## ordered PtNiGe0.5Si1.5 [Pm, monoclinic]
PET-OMat-S (machine-learned potential) results
K_0: 160 GPa

## ordered TiPtSi0.5Ge0.5 [P-4m2, tetragonal], uniaxially strained by -2.4% along [100]
r2SCAN results
calculated energy gap: 0.94 eV

## Mn2SeTe [C222]
HSEsol results
largest atomic spin magnetic moment: 4.250 Bohr magnetons

## Cr2CN [R-3m, rhombohedral], NSP calculation
LDA results
DOS within ~0.4 eV of E_F: 1.182 states/eV per atom
ΔE vs. ferromagnetic start: 82.46 meV per Cr atom

## MnCoNi2B2 [Fmm2, orthorhombic]
PBEsol results
volume: 8.6 A^3/atom

## TaNbV4 [F-43m], on the lattice of TaNbCr4
r2SCAN results
DOS within ~0.2 eV of E_F: 1.308 states/eV per atom

## Ga2TeS [R-3m]
PBE results
formation energy: -0.27 eV per atom

## L10 PtFe [P4/mmm], at 3 GPa
PBEsol results
DOS within ~0.4 eV of E_F: 1.141 states/eV per atom
largest atomic spin magnetic moment: 2.879 Bohr magnetons
experiment: PtFe (P4/mmm): ordered moment = 2.8 μB (for Fe, by neutron diffraction, on a bulk sample)

## ordered Zr0.5Ti0.5I4 [C2, monoclinic], under biaxial strain of -1.5% in the (100) plane
PBE+D3(BJ) results
volume: 36.8 A^3/atom

## 211 MAX phase Zr2AlC, uniaxially strained by -0.5% along [0001]
r2SCAN results
volume: 17.3 A^3/atom

## ordered Hf0.5Zr0.5O2 [R-3m, rhombohedral]
AM05 results
calculated E_g^dir: 3.617 eV

## NaLiAu2Ge2 [Imm2], +1.6% biaxial strain in the (100) plane
PBEsol results
volume: 19.0 A^3/atom

## ordered InTe0.5Se0.5 [P3m1, trigonal]
MACE-MPA-0+D3(BJ) (machine-learned potential) results
elastic stiffness constant C44: 7.26 GPa
Poisson's ratio (Voigt–Reuss–Hill average): 0.286

## HfMn2Ni20P6 [Fm-3m, cubic]
PBE results
formation energy: -0.45 eV per atom

## MgGeN2 [P3m1], +2.25% shear strain between [1-100] and [0001]
PBEsol results
mean nearest-neighbor separation: 1.874 Å
shortest Mg nearest-neighbour distance: 1.984 Å
distance from Mg to its farthest first-shell neighbor: 2.148 Å

## ordered Cd0.5Zn0.5Ga2O4 [F-43m, cubic], uniaxially strained by +3% along [001]
PET-OMAD-S (machine-learned potential) results
strain energy: 3.243 meV atom⁻¹
applied uniaxial stress (σ > 0 for tension): 3.193 GPa